First-principles data

- potassium μ-oxo-bis(pentachlororuthenate(IV)) (I4/mmm), Ca at the K position (12-fold site), dopant: Ca, 12.5%: EV93 calculated widest gap near the Fermi level 0.757 eV, calculated gap between filled and empty levels 0.000 eV
- yttrium orthoaluminate (Pnma), Pd at the Al position, dopant: Pd, 25%: evGW0@r2SCAN (remark: doubtful) calculated widest gap near the Fermi level 3.033 eV
- Cd4ZnSeTe4 (I-4m2): optB88-vdW calculated widest gap near the Fermi level 0.470 eV, calculated gap between filled and empty levels 0.470 eV
- ordered BeCl1.5I0.5 (Cm): DFT-LDA calculated widest gap near the Fermi level 5.455 eV, calculated gap between filled and empty levels 5.455 eV
- ordered Mg0.4Zn0.6Te (I-4m2), neutral Zn-on-Mg antisite, 30 atoms per supercell: DD-r2SCANH calculated widest gap near the Fermi level 2.783 eV, calculated gap between filled and empty levels 2.783 eV
- ordered HfS1.5Se0.5, P at the Se position in a sheet, 1 in every 6 substituted: MS0 calculated widest gap near the Fermi level 1.241 eV, calculated gap between filled and empty levels 0.000 eV
- TaN (I41md): GW (G₀W₀@r2SCAN) (remark: doubtful: the k-points may have missed a band edge, or a crossing of bands) calculated widest gap near the Fermi level 0.910 eV, calculated gap between filled and empty levels 0.910 eV [experiment: TaN (ε, hexagonal B35): band gap = 0 eV (a metal, no gap)]
- hexagonal chromium disilicide, Cd at the Si position, 1 in every 18 substituted: HSE06 hybrid DFT calculated widest gap near the Fermi level 0.335 eV, calculated gap between filled and empty levels 0.335 eV, net spin moment of the cell 2 μB, largest spin moment on one atom 1.448 μB [experiment: undoped CrSi2 (P6222): band gap = 0.35 eV]
- SrSiO3 (Pm-3m), Rb substituting for Sr, 1 in 8: HSE06 hybrid DFT calculated widest gap near the Fermi level 4.491 eV, calculated gap between filled and empty levels 0.000 eV
- rutile GeO2 (P42/mnm), Sn substituting for Ge, 1 in 8: HSE06 hybrid DFT calculated widest gap near the Fermi level 3.576 eV, calculated gap between filled and empty levels 3.576 eV [experiment: undoped GeO2 (rutile, P42/mnm): band gap = 4.6 eV (single crystal, spectroscopic ellipsometry)]
- HfFeIrGa (F-43m), Pd substituting for Ir, 1 in 8: HSE06 hybrid DFT calculated widest gap near the Fermi level 0.573 eV, calculated gap between filled and empty levels 0.000 eV
- Rb2TeAt6 (I4/m), neutral At-on-Te antisite, 36 atoms per supercell: HSE06 hybrid DFT (remark: doubtful) calculated widest gap near the Fermi level 0.719 eV
- SnAg2MgSe4 (I-42m): r2SCAN meta-GGA calculated widest gap near the Fermi level 0.570 eV, calculated gap between filled and empty levels 0.469 eV
- Sr3AsClBr2 (P4/mmm), neutral Br-on-Cl antisite, 28 atoms per supercell: DD-RSH-CAM calculated widest gap near the Fermi level 2.827 eV, calculated gap between filled and empty levels 2.827 eV
- sodalite-type tetracalcium trialuminate, S at the O position (3-fold site), dopant: S, 7.69%: DD-RSH-CAM calculated widest gap near the Fermi level 6.568 eV, calculated gap between filled and empty levels 6.568 eV
- ZrP2O6F2, H at the F position in a sheet, 1 in every 6 substituted: HSE06 hybrid DFT calculated widest gap near the Fermi level 6.116 eV, calculated gap between filled and empty levels 6.116 eV
- Ta2SrBa3O9 (P63/m), neutral Ta-site vacancy, 30 atoms per supercell: HSE06 hybrid DFT (remark: doubtful: the cell, or its vacuum, may be too small for this result) calculated widest gap near the Fermi level 2.581 eV, calculated gap between filled and empty levels 1.074 eV, net spin moment of the cell 1 μB, largest spin moment on one atom 0.295 μB
- gallium(II) sulfide (Pnnm): HSE06 hybrid DFT calculated widest gap near the Fermi level 2.666 eV, calculated gap between filled and empty levels 2.666 eV [experiment: GaS (P63/mmc): band gap = 2.5 eV]
- monoclinic lithium barium phosphate, Si at the P position, 1 in every 6 substituted: DD-RSH-CAM (remark: doubtful) calculated widest gap near the Fermi level 5.252 eV
- VAg3S3Se (R3m), Cd at the Ag position, 1 in every 12 substituted: RS-DDH calculated widest gap near the Fermi level 1.777 eV, calculated gap between filled and empty levels 1.777 eV, net spin moment of the cell 1 μB, largest spin moment on one atom 0.996 μB
- SrB2PtO6 (R-3), Ge at the B position, dopant: Ge, 25%: HISS (remark: doubtful) calculated widest gap near the Fermi level 2.449 eV
- Ti3GeO8 (Cmmm): HSE06 hybrid DFT calculated widest gap near the Fermi level 3.138 eV, calculated gap between filled and empty levels 3.138 eV
- HgAg2GeS4 (I-42m), P at the S position, 1 in every 16 substituted: GAM (remark: doubtful) calculated widest gap near the Fermi level 0.373 eV
- Sr2LaNbN4 (Pmn21), neutral Nb vacancy, 32-atom cell: DFT (PBEsol) (remark: doubtful) calculated widest gap near the Fermi level 1.258 eV